We ran PET-OMat-S (machine-learned potential) on CaMnZn (space group P4/nmm) and found that its lowest optical phonon at the zone centre (negative if imaginary) is 96.59 cm⁻¹.

We ran SCAN on MnTaNbO6 (space group P4_2nm) (fixed MgTaNbO6 cell) and found that its net moment is 0.6 μB/atom.

When NaBi (space group P4/mmm) is calculated with optB88-vdW, the volume is 29 Å³/atom.

When Co2PCl (space group P-4m2) is calculated with PET-OMat-S (machine-learned potential) (remark: without LO-TO splitting), the top optical phonon is 382 cm-1.

We ran PBE+rVV10L on KMgScN2 (space group P-4m2) (uniaxial strain ∥ [001]: +1.6%) and found that its energy relative to the unstrained cell is 0.897 meV/atom and its uniaxial stress, positive in tension is 1.032 GPa.

When Al2AsSb (space group P3m1) (+3% uniaxial strain along [1-100]) is calculated with PET-OMat-S (machine-learned potential), the energy relative to the unstrained cell is 6.388 meV/atom and the uniaxial stress, positive in tension is 2.509 GPa.

We ran DFT (PBE) on cubic perovskite LaAlO3 (+0.8% (001) biaxial strain) and found that its lowest optical phonon at the zone centre (negative if imaginary) is 146.4 cm⁻¹.

When CaPt3O6 (space group Cmmm) is calculated with MACE-MPA-0 (machine-learned potential), the shear modulus (Hill average) is 63.92 GPa and the Young's modulus (Hill average) is 170.1 GPa.

When Si8C7Ge (space group Pm) (uniaxial strain ∥ [001]: +1.5%) is calculated with PET-OMat-S (machine-learned potential), the volume is 12 Å³/atom.

When ScBN2 (space group P4/mmm) (pressurized to 6 GPa) is calculated with SevenNet-0 (machine-learned potential), the bulk modulus is 200 GPa.

When VTi3Si8 (space group Amm2) is calculated with DFT (PBEsol), the density of states within about 0.4 eV of the Fermi level is 0.400 states/eV per atom.

When ordered Ga0.5Al0.5As (space group P3m1) is calculated with GW (G₀W₀@PBE), the computed band gap is 1.3 eV.

We ran PET-OMat-S (machine-learned potential) on Pb3C2Ge (space group P6_3mc) and found that its bulk modulus is 53 GPa.

We ran LAK on TaGe (space group F-43m) and found that its density of states within about 0.2 eV of the Fermi level is 0.681 states/eV per atom and its mean Fermi velocity is 4.307 10⁵ m/s.

We ran DFT-LDA on TiMo7 (space group C2/m) (uniaxial strain ∥ [001]: -2%) and found that its volume is 15 Å³/atom.

When ordered InSb0.8As0.2 (space group Imm2) is calculated with LAK (remark: doubtful: it includes the strain energy of another functional's geometry), the energy of formation is -0.3 eV/atom.

We ran DFT (PBEsol) on RbAuSe (space group Cmcm) (+3% (001) biaxial strain) and found that its static permittivity is 9.

We ran SCAN on TaVW2 (space group Pmmm) (fixed TaTiW2 cell) and found that its density of states within about 0.2 eV of the Fermi level is 0.866 states/eV per atom and its mean Fermi velocity is 5.244 10⁵ m/s.

When B4NPAs2 (space group R3m) is calculated with MACE-MPA-0 (machine-learned potential), the energy of formation is 0.0 eV/atom.

When LiGaBr4 (space group Cmmm) (fixed LiAlBr4 cell) is calculated with GW (G₀W₀@PBE), the computed smallest direct gap is 2.927 eV.

When a 2D form of Hf2TiSnS8 (uniaxial strain of +1.5% in the sheet plane, transverse to the shortest primitive vector, no Poisson relaxation) is calculated with DFT (PBEsol), the mean distance to the nearest neighbour is 2.482 Å, the height between the outermost atoms is 3.073 Å, the shortest distance from S to its first shell of neighbours is 2.381 Å and the longest distance from S to its first shell of neighbours is 2.642 Å.

When SnSi4C3Ge2 (space group R3m) is calculated with rev-vdW-DF2, the volume is 15 Å³/atom.

In the lab, unstrained BaF2 (Fm-3m) shows a static permittivity of 7.359 (300 K, capacitance at 1 kHz). We ran DFT (PBE) on cubic BaF2 (space group Fm-3m) ((110) biaxial strain, ε∥ = -3%, ε⊥ = 0) and found that its static permittivity is 7.

When ScB5N6 (space group R32) (at 0.5 GPa) is calculated with DFT-LDA (remark: doubtful), the hole mass (harmonic mean over directions) is 2.163 m_e.